Q: What does LDA give for Zr3V2CN4 (R-3m)?
A: The density of states within about 0.2 eV of the Fermi energy is 0.467 states/eV per atom.

Q: What does PBEsol give for tetragonal Ga1 In1 S2 (P4/mmm)?
A: The E_f is -0.43 eV per atom.

Task: estimate the r²SCAN result for a 2D sheet of indium(I) bromide.
Answer: direction-averaged hole mass m_h (harmonic mean) 0.730 m_0 and mean 2D Young's modulus 11.08 N/m

Q: What does SCAN give for trigonal Mg2 S1 Te1 (P3m1)?
A: The E_f is -1.26 eV per atom.

Task: estimate the PET-OMAD-S (machine-learned potential) result for hexagonal calcium telluride (P6_3/mmc).
Answer: cell volume per atom 38.6 A^3/atom
In experiments on CaTe (Fm-3m), the volume is 31.93 Å³/atom (diffraction).

Q: What does PET-OMat-S (machine-learned potential) give for rhombohedral Ir3 Ni1 Si8 (R-3m)?
A: The elastic stiffness c44 is 39.60 GPa, the ν_VRH is 0.403, the longitudinal wave velocity of the polycrystalline aggregate is 5.212 km s⁻¹, the transverse sound velocity v_t of the polycrystalline aggregate is 2.103 km s⁻¹ and the elastic Debye temperature θ_D is 286.9 K.

Task: estimate the PBE result for wurtzite cadmium selenide (+2% uniaxial strain parallel to [0001]).
Answer: lowest zone-centre optic mode frequency (negative when imaginary) 34.65 cm⁻¹

Task: estimate the PET-OMat-S (machine-learned potential) result for rhombohedral Bi1 Sn5 (R-3m).
Answer: cell volume per atom 31.7 A^3/atom

Q: What does PBE give for hexagonal Hf1 N2 W1 (P-6m2)?
A: The compression modulus is 287 GPa.

Q: What does PET-MAD-S 1.6 (machine-learned potential) give for orthorhombic Ti1 W1 (Cmmm)?
A: The cell volume per atom is 16.1 A^3/atom.

Task: estimate the PBE+D3(BJ) result for tetragonal Cu3 Mg1 S4 (P4mm) (under 8 GPa).
Answer: density of states within about 0.2 eV of the Fermi energy 0.330 states/eV per atom

Q: What does r2SCAN+SOC give for cubic O6 Pb2 Sn1 Ti1 (Fm-3m) (-0.75% equibiaxial strain in (001))?
A: The conduction-band effective mass is 0.30 m_0.

Q: What does r2SCAN+D3(BJ) give for tetragonal Ca1 Cl1 F1 (P4/nmm) (+1.5% equibiaxial strain in (001))?
A: The conduction-band effective mass is 0.64 m_0.

Task: estimate the PBEsol result for orthorhombic Au1 Pd5 Sn2 (Amm2) (under 8 GPa).
Answer: maximum distance from Au to its first-shell neighbors 2.886 Å and volume strain ε_V -4.040 %

Task: estimate the PET-OMAD-S (machine-learned potential) result for monoclinic Mo2 Sc1 Ta1 (P2/m).
Answer: Hill shear modulus 53.99 GPa, modulus of elasticity (Hill average) 146.0 GPa, ν_VRH 0.352, longitudinal wave velocity of the polycrystalline aggregate 4.787 km s⁻¹, transverse sound velocity v_t of the polycrystalline aggregate 2.286 km s⁻¹ and elastic Debye temperature θ_D 298.9 K

Q: What does GLLB-SC give for monoclinic Bi3 Ca2 Mg4 Sb1 (Cm)?
A: The computed bandgap energy is 1.67 eV.

Q: What does PBEsol give for RuCo3Si8 (Cmmm)?
A: The lowest zone-centre optic mode frequency (negative when imaginary) is -74.07 cm⁻¹.

Task: estimate the AM05 result for t-hafnium oxide (+2.4% uniaxial strain parallel to [001]).
Answer: computed minimum vertical band gap 4.721 eV
Experimentally, unstrained HfO2 (monoclinic, P21/c) has a smallest direct gap of 5.61 eV (powder, 300 K, diffuse reflectance).

Task: estimate the PBEsol result for rock-salt MgS (Fm-3m).
Answer: ν_VRH 0.216, longitudinal wave velocity of the polycrystalline aggregate 7.529 km s⁻¹, transverse sound velocity v_t of the polycrystalline aggregate 4.531 km s⁻¹ and elastic Debye temperature θ_D 576.0 K

Q: What does WC give for orthorhombic Bi1 P1 Zn3 (Pmm2) (+1.6% equibiaxial strain in (001))?
A: The cell volume per atom is 22.0 A^3/atom.

Q: What does revPBE give for β-Pd3Mg (remark: without LO-TO splitting)?
A: The highest optical phonon frequency at Γ is 258 cm⁻¹.

Task: estimate the PBE+D3(BJ) result for triclinic Br2 Cl6 Ta1 Y1 (P1) (+0.5% uniaxial strain parallel to [001]) (remark: doubtful).
Answer: direction-averaged hole mass m_h (harmonic mean) 2.419 m_0

Q: What does Stillinger-Weber (force field) give for orthorhombic Hg1 Se1 Te1 Zn1 (Pmm2) (-1% equibiaxial strain in (100)) (remark: without LO-TO splitting)?
A: The highest optical phonon frequency at Γ is 303 cm⁻¹.

Task: estimate the PET-OMat-S (machine-learned potential) result for orthorhombic Nb1 O4 Ti1 (Cmmm) (remark: without LO-TO splitting).
Answer: highest optical phonon frequency at Γ 635 cm⁻¹